First-principles data

Experimentally, NiSi (Pnma) has a work function of 4.82 eV. When the (001) surface of MnP-type NiSi [Pnma] (5.5 Å film) is calculated with revPBE, the workfunction is 4.05 eV.
We ran DFT-PBE on B6AsP2Sb3 [P31m] and found that its crystal density is 5.112 g/cc, its average nearest-neighbor distance ⟨d_NN⟩ is 2.064 Å, its unit-cell parameter a is 6.054 Å, its unit-cell edge length c is 5.804 Å, its mean bond length at the P site for 4-fold coordination is 2.041 Å and its mean bond length at the As site for 4-fold coordination is 2.179 Å.
When CuAl2-type AgIn2(101) surface (8.9 Å thin film) is calculated with DFT-PBE (remark: doubtful), the D(E) averaged from about 0.2 eV below to about 0.2 eV above E_F is 0.390 states/eV per atom.
When ordered Mg0.75Zn0.25O(010) surface [C2/m] (6.0 Å thin film) is calculated with DFT-PBE, the electron affinity (EA) is 3.40 eV.
When HInO2 (Pmn21) is measured, the volume is 9.80 Å³/atom (diffraction). When HInO2 [Pmn2_1] is calculated with DFT-PBE, the volume per atom is 10.4 Å^3/atom.
We ran DFT (LDA) on a film with its surfaces parallel to the (111) planes of copper (around 10 angstroms thick, outermost copper swapped out for indium) and found that its D(E) averaged from about 0.2 eV below to about 0.2 eV above E_F is 0.284 states/eV per atom.
We ran HSE06@PBE on ordered AsSbSe0.5Te2.5 [Cm] and found that its calculated largest E_g near the Fermi energy is 0.583 eV and its calculated energy of the lowest unoccupied state relative to the highest occupied state is 0.583 eV.
When TaNb2CN2 [Imm2] is calculated with DFT-r2SCAN, the volume per atom is 11.0 Å^3/atom.
When Sc2InAl2N5 [Cm] is calculated with PBE0, the calculated band gap E_g is 3.60 eV.
As measured, BaS (Fm-3m) has a smallest direct gap of 3.94 eV (NaCl structure, 2 K, at X). When rock-salt barium sulphide [Fm-3m] is calculated with DFT-PBE, the calculated lowest direct bandgap is 2.195 eV.
When the (010) surface of IrPtSi2 [P21/m] (3.6 Å film) is calculated with DFT-PBE, the average nearest-neighbor distance ⟨d_NN⟩ is 2.368 Å, the film thickness (nucleus to nucleus) is 2.433 Å and the min. internuclear distance is 2.356 Å.
We ran r²SCAN+rVV10 on a N-for-O substitution in antiperovskite lithium oxychloride (1 in every 8 substituted) and found that its net spin magnetization integrated over the cell is 1 Bohr magnetons and its largest on-site spin moment is 0.560 Bohr magnetons.
When NbC (cubic face-centered, Fm-3m) is measured, the formation enthalpy is -33.7 kcal/mol. We ran PET-MAD-S 1.6 (machine-learned potential) on niobium monocarbide [F-43m] and found that its formation energy per atom is -0.14 eV atom⁻¹.
When neutral antisite Te on the Ge sublattice in GeBiSbTe4 [R3m] (28-atom cell, chemical potentials of the pure elements) is calculated with DFT (LDA), the ΔE_f is 0.93 eV.
When the (11-20) surface of NiAs-type CrSb [P63/mmc] (4.0 Å film) is calculated with DFT-PBE, the workfunction is 5.08 eV.
We ran HSE06@PBE on a 2D form of ordered Sn0.5Ge0.5S [Pmc2_1] (thickness 1 layer) (remark: doubtful) and found that its electron affinity (EA) is 2.91 eV.
We ran PET-MAD-S 1.6 (machine-learned potential) on TiVCN [P4/mmm] and found that its volume per atom is 9.3 Å^3/atom.
When a 2D form of antimony sulfide is calculated with HSEsol, the electron affinity (EA) is 4.65 eV.
We ran WC on Ti3Co2PtGeSi2 [Amm2] (remark: doubtful: it includes the strain energy of another functional's geometry) and found that its ΔH_mix relative to Ti3Co3GeSi2 (P31m) and Ti3Pt3GeSi2 (P31m) is -0.538 meV/atom.
When a neutral missing O atom (next to 1 Ti) in BTO [Amm2] (supercell of 30 atoms) is calculated with DFT-PBE (remark: doubtful: the moment doesn't fit the electron count, so bands are partly filled on this k-mesh), the net spin magnetization integrated over the cell is 1.002 Bohr magnetons and the largest on-site spin moment is 0.099 Bohr magnetons.
We ran DFT-PBEsol on a Cd-for-Al substitution (next to 1 As and 3 P) in ordered AlP0.5As0.5 [Cm] (-3.6% biaxial strain in the (11-20) plane (cubic {110}), 1 in 18 substituted) and found that its unit-cell parameter a is 6.581 Å, its lattice parameter b is 4.087 Å, its unit-cell edge length c is 6.583 Å, its average of the 4 shortest interatomic distances from the doping site is 2.513 Å and its relative variation of the volume per atom is 0.950 %.
When ordered TiGa0.5Al0.5 [Pmmm] is calculated with PET-OMAD-S (machine-learned potential), the VRH shear modulus G is 61.51 GPa and the VRH Young's modulus is 156.3 GPa.
We ran DFT-PBEsol on a C-for-N substitution (site 4 of 4) in alpha-silicon nitride [P31c] (1 in every 16 substituted) and found that its net spin magnetization integrated over the cell is 1 Bohr magnetons and its largest on-site spin moment is 0.382 Bohr magnetons.
In the lab, CuSbS2 (Pnma) shows an optical gap of 1.4 eV (taken as an indirect edge, at an unstated temperature, by diffuse reflectance, on a powder). When chalcostibite copper antimony disulfide(010) surface [Pnma] (9.6 Å thin film) is calculated with DFT-HSE06, the calculated band gap E_g is 1.47 eV.
We ran DFT-PBE on a Ti-for-In substitution (next to 1 As and 3 Sb) in ordered In0.5Ga0.5As0.5Sb0.5 [P3m1] (1 in every 8 substituted) and found that its D(E) averaged from about 0.4 eV below to about 0.4 eV above E_F is 0.148 states/eV per atom, its spin polarization around the Fermi energy is 42.34 %, its net spin magnetization integrated over the cell is 0.724 Bohr magnetons and its largest on-site spin moment is 0.569 Bohr magnetons.
We ran DFT (LDA) on a 2D form of MoSTe [R3m] (2-layer) (remark: doubtful) and found that its ionisation energy is 3.71 eV.
When YGa2Sc9N12 [C2/m] is calculated with MACE-MPA-0+D3(BJ) (machine-learned potential), the formation energy per atom is -1.73 eV atom⁻¹.
When ordered PtGe0.5Si0.5(100) surface [Pmma] (9.9 Å thin film) is calculated with PET-MAD-S 1.6 (machine-learned potential), the surface energy γ is 0.59 J m⁻².
When the (100) surface of rutile VO2 [P42/mnm] (11.5 Å film) is calculated with DFT (LDA) (remark: doubtful: it includes the strain energy of another functional's geometry), the surface energy γ is 1.06 J m⁻².
We ran DFT-PBE on Hf4PdCd(100) surface [C2/m] (5.9 Å thin film) and found that its surface energy γ is 2.65 J m⁻².
We ran DFT-r2SCAN on Br substituting for Se in Ca2SeTe [R3m] (14.3% Br) and found that its unit-cell parameter a is 4.827 Å, its unit-cell edge length c is 23.76 Å, its average of the 4 shortest interatomic distances from the doping site is 3.080 Å and its relative variation of the volume per atom is 0.627 %.
When a neutral Cu interstitial defect in Al3BN4 [Cmc2_1] (32-atom cell, chemical potentials of the pure elements) is calculated with DFT (LDA) (remark: doubtful: it includes the strain energy of another functional's geometry), the ΔE_f is 5.99 eV.